DFT results

CaNiO2 [P4/mmm, no. 123], at 4 GPa by DFT-PBEsol → volume 11 Å³ per atom
ordered RbAlSe1.5S0.5 [P1, no. 1], at 4 GPa by DFT-r2SCAN → volume 26 Å³ per atom
MnFeCoPd [I-4m2] by DFT-PBEsol (remark: not the ground state) → volume 12 Å³ per atom
TlPrCdSe3 [Cmcm, no. 63] by DFT-PBEsol → volume 28 Å³ per atom
chalcopyrite CuAlS2, +1% biaxial strain in the (001) plane by DFT-HSE06 → volume 19 Å³ per atom [experiment: unstrained CuAlS2 (I-42d): volume = 18.38 Å³/atom (diffraction)]
TaNi6As [P4/mmm, no. 123] by DFT-PBEsol → volume 12 Å³ per atom
C24H56BiI9N4 [P-1, no. 2], -1.5% uniaxial strain along [010] by DFT-r2SCAN (remark: doubtful: the cell isn't fully relaxed) → volume 13 Å³ per atom [experiment: unstrained C24H56BiI9N4 (P-1): volume = 12.49 Å³/atom (290 K, diffraction)]
BiNiO3 [R3c, no. 161], -1% uniaxial strain along [0001] by DFT-PBEsol → volume 11 Å³ per atom
MoRhCu4 [F-43m, no. 216] by DFT-PBEsol → volume 12 Å³ per atom
Mg2LaTaO6 [R-3, no. 148], at 5 GPa by DFT-PBEsol → volume 12 Å³ per atom
CoPd4Ni2Fe [P4mm, no. 99] by MACE-MPA-0 (machine-learned potential) → volume 13 Å³ per atom
Ti3Nb2C4 [C2/m, no. 12], -2.4% biaxial strain in the (010) plane by PET-OMat-S (machine-learned potential) → volume 11 Å³ per atom